crystal & symmetry & case & measured & theory & volume per atom [Å³ per atom] \\
\hline
GaCH$_3$Te & C2, monoclinic & - & - & r²SCAN+rVV10 & 15.7 \\
AgPN$_2$ & I$\bar{4}$2d, tetragonal & - & - & r²SCAN & 11.0 \\
FeTiTaO$_6$ & C2/m, monoclinic & - & - & r²SCAN+U & 12.1 \\
B11C12N9 & Fmm2 & - & - & r²SCAN & 9.5 \\
K$_6$Sc$_3$Sb$_7$Se$_{18}$ & P$\bar{3}$1m, trigonal & NM calculation & - & r²SCAN+rVV10 & 27.6 \\
Y8Rh5O8(OH)4Se4S4 & P2/m & - & - & r²SCAN+D4 & 14.4 \\
Zn3(AsO4)2 & R3 & - & Zn3(AsO4)2 (P21/c): volume 11.87 Å³/atom (diffraction) & r²SCAN & 14.0 \\
LaZr$_4$Ru$_3$Sn & P4/nmm, tetragonal & - & - & PBEsol & 20.9 \\